Computed values

crystal; space group; system; theory; result; experiment
Hf2ZnN; P63/mmc; at 6 GPa; SCAN+rVV10; theoretical band gap E_g 0.00 eV; -
Al₃GaGd; Fmm2; -; PBEsol+SOC; "DOS within ~0.4 eV of E_F 0.810 states/eV per atom; largest local spin magnetic moment μ_spin 6.692 μB; maximum absolute m_orb over all atomic sites 0.135 μB"; -
Hf₂Ge; I4/mcm; biaxially strained by -1% in the (001) plane; HISS; "DOS within ~0.2 eV of E_F 0.333 states/eV per atom; energy difference ΔE with respect to the unstrained lattice 3.708 meV/atom; mean in-plane normal stress in the tension-positive convention -2.858 GPa"; -
Au2Te2Se; C2/m; -; HSE06; "DOS within ~0.2 eV of E_F 0.408 states/eV per atom; G_H 25.20 GPa; Young's modulus E in the Hill approximation 68.87 GPa; polycrystalline Poisson's ratio ν (Hill average) 0.367; aggregate compressional wave velocity V_P 3.409 km s⁻¹; v_t (polycrystal) 1.564 km s⁻¹"; -
InBa₂PO₆; Fm3̄m; biaxially strained by +1.5% in the (001) plane; PET-OMat-S (machine-learned potential); V/N 13.1 Å^3/atom; -
WSe₃; Im3̄; biaxially strained by -2% in the (001) plane; MACE-MPA-0 (machine-learned potential); V/N 22.5 Å^3/atom; -
hexagonal MgB₂; -; ε_[112̄0] = -3%, uniaxial; HSE06; theoretical band gap E_g 0.00 eV; unstrained MgB2 (P6/mmm): band gap 0 eV (a metal, no gap)
Ga₂BaB₂O₇; R32; in the unit cell of SrGa₂B₂O₇; HSE06; theoretical lowest direct bandgap 6.027 eV; -